Computed values

MgZn2O3 (space group Cm), +1.6% biaxial strain in the (001) plane by rigid-ion Morse (force field) → volume 11.8 Å³ per atom
tetragonal PbHgSSe (space group P4/mmm) by DFT (r2SCAN) → density of states within about 0.2 eV of the Fermi level 0.243 states/eV per atom, mean Fermi velocity 6.373 10⁵ m/s
BaCaTa2O6 (space group P4/mmm), at 10 GPa by DFT (LDA) → density of states within about 0.2 eV of the Fermi level 0.230 states/eV per atom
cubic cobalt ferrite (space group F-43m) by MACE-MPA-0 (machine-learned potential) → volume 11.4 Å³ per atom
tetragonal hafnia (space group P4$_{2}$/nmc), under biaxial strain of -1% in the (110) plane by DFT-PBE → strain normal to the (110) plane 0.389 %
trigonal TiSSe (space group P3m1) by LDA (VWN) → density of states within about 0.2 eV of the Fermi level 0.271 states/eV per atom, mean Fermi velocity 3.704 10⁵ m/s
rhombohedral AgCrTe$_{2}$ (space group R3m) by DFT-PBEsol → largest spin moment on one atom 2.982 μB
triclinic H$_{2}$SeO$_{3}$ (space group P1), under 4 GPa pressure by r2SCAN+D3(BJ) → lattice constant a 4.042 Å, lattice constant b 5.030 Å, lattice constant c 5.653 Å, density 3.845 g/cm³, mean distance to the nearest neighbour 1.206 Å, shortest distance from O to its first shell of neighbours 0.993 Å [expt.: H2SeO3 (P212121) at ambient pressure: density = 3 g/cm³ (288 K)]
YSc4InN6 (space group Cm), +1.2% shear strain between [010] and [001] by DFT (r2SCAN) (remark: without LO-TO splitting) → top optical phonon 654 cm⁻¹
rhombohedral Pb$_{3}$Ge$_{2}$Se$_{5}$ (space group R-3m), under 1.5 GPa pressure by DFT-PBEsol → lattice constant a 4.107 Å, lattice constant c 51.00 Å, density 7.769 g/cm³, mean distance to the nearest neighbour 2.878 Å, shortest distance from Se to its first shell of neighbours 2.798 Å, longest distance from Se to its first shell of neighbours 3.007 Å
hexagonal MoPtSe$_{4}$ (space group P-6m2) by DFT (r2SCAN) (remark: doubtful: it includes the strain energy of another functional's geometry) → energy of formation -0.29 eV per atom
rhombohedral CuBiSbCl (space group R3m), under 1 GPa pressure by PBE+D3(BJ) (remark: doubtful) → hole mass (harmonic mean over directions) 0.186 m_e
monoclinic tin tetrabromide (space group P2$_{1}$/c), under 2 GPa pressure by r2SCAN+D3(BJ) → volume 31.1 Å³ per atom [expt.: SnBr4 (P21/c) at ambient pressure: volume = 38.96 Å³/atom (diffraction)]
MgSnSSe (space group R3m) by DFT-PBE → calculated band gap 0.44 eV
monoclinic Pd$_{2}$TeSe$_{3}$ (space group P2$_{1}$), under biaxial strain of +0.8% in the (010) plane by DFT-PBE → density of states within about 0.4 eV of the Fermi level 0.551 states/eV per atom
FeCoPdNi (space group Pmmm) by DFT-PBEsol → net moment 1.41 μB per atom [expt.: Fe0.25Co0.25Ni0.25Pd0.25 (alloy, Fm-3m): saturation moment per atom = 1.478 μB (magnetization isotherm at 50 K)]
D019 yttrium trialuminide, under biaxial strain of -2.4% in the (0001) plane by DFT (LDA) (remark: without LO-TO splitting) → top optical phonon 323 cm⁻¹
orthorhombic CaCuOSe (space group Cmcm) by DFT-PBE → density of states within about 0.2 eV of the Fermi level 0.411 states/eV per atom
orthorhombic LuZrNO$_{2}$ (space group Pmma) by DFT-PBEsol → hole mass (harmonic mean over directions) 0.508 m_e
rhombohedral ScLuO$_{3}$ (space group R-3c) by DFT-PBEsol → volume 13.2 Å³ per atom
TaSnS3Se (space group P3m1) by LAK (remark: doubtful: it includes the strain energy of another functional's geometry) → energy of formation -0.53 eV per atom
tetragonal Gd$_{2}$NiAlO$_{6}$ (space group P4/mmm), under 4.5 GPa pressure by PET-OMat-S (machine-learned potential) → volume 10.4 Å³ per atom
monoclinic Cs$_{4}$KF$_{5}$ (space group C2/m) by DFT-PBEsol → lowest optical phonon at the zone centre (negative if imaginary) 45.31 cm⁻¹
orthorhombic LiAuO (space group Fddd) by MACE-MPA-0 (machine-learned potential) → energy of formation -1.00 eV per atom
trigonal Cd$_{2}$AsCl (space group P3m1), under 6 GPa pressure by PET-OMat-S (machine-learned potential) (remark: without LO-TO splitting) → top optical phonon 229 cm⁻¹
orthorhombic CuH$_{2}$AsO$_{4}$ (space group Pna2$_{1}$), under uniaxial strain of -1.5% in the [010] direction, other dimensions fixed by DFT-PBE → mean distance to the nearest neighbour 1.375 Å, shortest distance from O to its first shell of neighbours 1.004 Å, longest distance from O to its first shell of neighbours 1.713 Å
anatase titania (space group I4$_{1}$/amd), under biaxial strain of -1% in the (001) plane by DFT-PBEsol → volume 11.3 Å³ per atom [expt.: unstrained TiO2 (I41/amd): volume = 12.01 Å³/atom (diffraction)]
orthorhombic HfPtSi$_{2}$ (space group Pmn2$_{1}$) by DFT-PBEsol → energy of formation -0.71 eV per atom
PtNiCuAl3 (space group P4mm) by PET-OMat-S (machine-learned potential) → energy of formation -0.60 eV per atom
Sb2S3, sheet, +2.25% biaxial strain in its plane by DFT (r2SCAN) → electron affinity 4.25 eV
parkerite-type Pd$_{3}$Bi$_{2}$Se$_{2}$ by DFT-PBE → density of states within about 0.4 eV of the Fermi level 0.341 states/eV per atom
B11 TiAg (space group P4/nmm), under biaxial strain of +0.75% in the (001) plane by DFT-PBE → volume 17.6 Å³ per atom [expt.: unstrained TiAg (P4/mmm): volume = 17.17 Å³/atom (diffraction)]